Computed values

Si2CGe (space group P3m1) by PBE => a 3.472 Å, cell length c 17.79 Å, crystallographic density D$_{x}$ 3.778 g/cm^3, average nearest-neighbor distance ⟨d$_{NN}$⟩ 2.063 Å, minimum first-shell coordination distance d$_{min}$ of Ge 2.276 Å, longest Ge–neighbour distance in the first coordination sphere 2.406 Å
Ag$_{3}$Au$_{5}$ (space group I4/mmm), (110) biaxial strain, ε = +1% by PBEsol => a 5.712 Å, cell length c 8.280 Å, crystallographic density D$_{x}$ 16.09 g/cm^3, average nearest-neighbor distance ⟨d$_{NN}$⟩ 2.856 Å, minimum first-shell coordination distance d$_{min}$ of Au 2.856 Å, longest Au–neighbour distance in the first coordination sphere 2.910 Å
copper thiophosphate (space group Pmn2$_{1}$) by r2SCAN => a 7.214 Å, length of lattice vector b 6.286 Å, cell length c 6.035 Å, crystallographic density D$_{x}$ 4.245 g/cm^3, average nearest-neighbor distance ⟨d$_{NN}$⟩ 2.151 Å; vs experiment: a = 7.282, b = 6.339, c = 6.075 Å (diffraction, on the paper's own axes)
alpha-iron(III) fluoride, (0001) biaxial strain, ε = -1.5% by PBE => a 5.338 Å, cell length c 13.54 Å, crystallographic density D$_{x}$ 3.364 g/cm^3, average nearest-neighbor distance ⟨d$_{NN}$⟩ 1.946 Å, minimum first-shell coordination distance d$_{min}$ of Fe 1.946 Å, longest Fe–neighbour distance in the first coordination sphere 1.946 Å; vs experiment: unstrained FeF3 (D0_12, R-3c): a = 5.2, c = 13.323 Å, density 3.52 g/cm³
MnRu$_{3}$ (space group P6$_{3}$/mmc) by PBEsol => a 5.294 Å, cell length c 4.163 Å, crystallographic density D$_{x}$ 11.77 g/cm^3, average nearest-neighbor distance ⟨d$_{NN}$⟩ 2.560 Å
Mn$_{2}$PtNi$_{5}$ (space group Pmmm) by PBEsol => a 3.576 Å, length of lattice vector b 3.590 Å, cell length c 7.127 Å, crystallographic density D$_{x}$ 10.86 g/cm^3, average nearest-neighbor distance ⟨d$_{NN}$⟩ 2.489 Å, minimum first-shell coordination distance d$_{min}$ of Pt 2.533 Å
Y2TaNbO8 (space group C2), -0.75% uniaxial strain along [001] by PBEsol => a 6.945 Å, length of lattice vector b 10.93 Å, cell length c 5.009 Å, crystallographic density D$_{x}$ 6.661 g/cm^3, average nearest-neighbor distance ⟨d$_{NN}$⟩ 1.956 Å, minimum first-shell coordination distance d$_{min}$ of O 1.850 Å
H$_{2}$ZnSO$_{5}$ (space group P$\bar{1}$), (100) biaxial strain, ε = -1.2% by r2SCAN => a 5.135 Å, length of lattice vector b 5.071 Å, cell length c 7.398 Å, crystallographic density D$_{x}$ 3.459 g/cm^3, average nearest-neighbor distance ⟨d$_{NN}$⟩ 1.374 Å, minimum first-shell coordination distance d$_{min}$ of Zn 2.034 Å; vs experiment: unstrained H2ZnSO5 (C2/c): density 3.2 g/cm³ (298 K)
ScCd$_{2}$ (space group P6/mmm), pressurized to 3 GPa by r2SCAN => a 4.767 Å, crystallographic density D$_{x}$ 7.205 g/cm^3, average nearest-neighbor distance ⟨d$_{NN}$⟩ 2.888 Å, Cd-site bond length averaged over the 11 nearest neighbours 3.056 Å
TiSnAs$_{2}$Te$_{2}$ (space group Imm2) by PBE => a 3.661 Å, length of lattice vector b 5.656 Å, crystallographic density D$_{x}$ 6.590 g/cm^3, average nearest-neighbor distance ⟨d$_{NN}$⟩ 2.816 Å
HfTaTi2O8 (space group Pmmm), -0.5% biaxial strain in the (001) plane by r2SCAN => a 3.061 Å, length of lattice vector b 6.595 Å, cell length c 6.718 Å, crystallographic density D$_{x}$ 7.142 g/cm^3, average nearest-neighbor distance ⟨d$_{NN}$⟩ 1.992 Å, minimum first-shell coordination distance d$_{min}$ of Ti 1.963 Å
WZ gallium arsenide by PBEsol => a 3.988 Å, cell length c 6.574 Å, crystallographic density D$_{x}$ 5.305 g/cm^3, average nearest-neighbor distance ⟨d$_{NN}$⟩ 2.447 Å, minimum first-shell coordination distance d$_{min}$ of Ga 2.447 Å, longest Ga–neighbour distance in the first coordination sphere 2.459 Å; vs experiment: a = 3.989, c = 6.564 Å (powder); GaAs (F-43m): density 5.3 g/cm³ (298 K)
TiGeSi$_{2}$O$_{8}$ (space group Immm), (100) biaxial strain, ε = -2% by r2SCAN => a 5.669 Å, length of lattice vector b 5.999 Å, cell length c 6.074 Å, crystallographic density D$_{x}$ 4.898 g/cm^3, average nearest-neighbor distance ⟨d$_{NN}$⟩ 1.794 Å, minimum first-shell coordination distance d$_{min}$ of O 1.750 Å
HfSiC$_{2}$ (space group Cm) by PBEsol => a 5.711 Å, length of lattice vector b 3.297 Å, cell length c 22.12 Å, crystallographic density D$_{x}$ 7.384 g/cm^3, average nearest-neighbor distance ⟨d$_{NN}$⟩ 1.967 Å, conventional unit-cell parameter β 95.05 degrees
Si$_{11}$C (space group Pm), (001) biaxial strain, ε = +1% by r2SCAN => a 6.519 Å, length of lattice vector b 3.757 Å, cell length c 9.097 Å, crystallographic density D$_{x}$ 2.392 g/cm^3, average nearest-neighbor distance ⟨d$_{NN}$⟩ 2.211 Å, minimum first-shell coordination distance d$_{min}$ of Si 1.941 Å
Au2CuIn (space group P4/mmm) by PBE => a 4.220 Å, cell length c 3.940 Å, crystallographic density D$_{x}$ 13.55 g/cm^3, average nearest-neighbor distance ⟨d$_{NN}$⟩ 2.886 Å, minimum first-shell coordination distance d$_{min}$ of Cu 2.886 Å, longest Cu–neighbour distance in the first coordination sphere 2.984 Å